Simulation summary

As measured, CeClMoO4 (Pc) has a volume of 15.71 Å³/atom (297 K, diffraction). When CeClMoO4 [Pc] is calculated with vdW-DF-cx, the volume is 15.1 Å³ per atom. We ran r2SCAN+D3 on Br5RbSn2 [I4/mcm] and found that its volume is 32.3 Å³ per atom. Measurements on ClKO4 (Pnma) find a volume of 14.80 Å³/atom (120 K, diffraction). When barite-type ClKO4 is calculated with r2SCAN+D4, the volume is 14.6 Å³ per atom. We ran vdW-DF-cx on Bi2CdS4 [C2/m] and found that its volume is 24.0 Å³ per atom. We ran HSE06 hybrid DFT on Au2Sc [I4/mmm] and found that its volume is 18.4 Å³ per atom. Experimentally, Au2Tm (I4/mmm) has a volume of 19.69 Å³/atom (diffraction). We ran r2SCAN meta-GGA on Au2Tm [I4/mmm] and found that its volume is 20.0 Å³ per atom. In experiments on Nd2Te3 (Pnma), the volume is 31.72 Å³/atom (153 K, diffraction). When Nd2Te3 [Pnma] is calculated with rev-vdW-DF2, the volume is 32.2 Å³ per atom. Measurements on CeO2 (Fm-3m) find a volume of 13.20 Å³/atom (diffraction). When ceria (CeO2) [Fm-3m] is calculated with DFT (PBEsol), the volume is 13.1 Å³ per atom.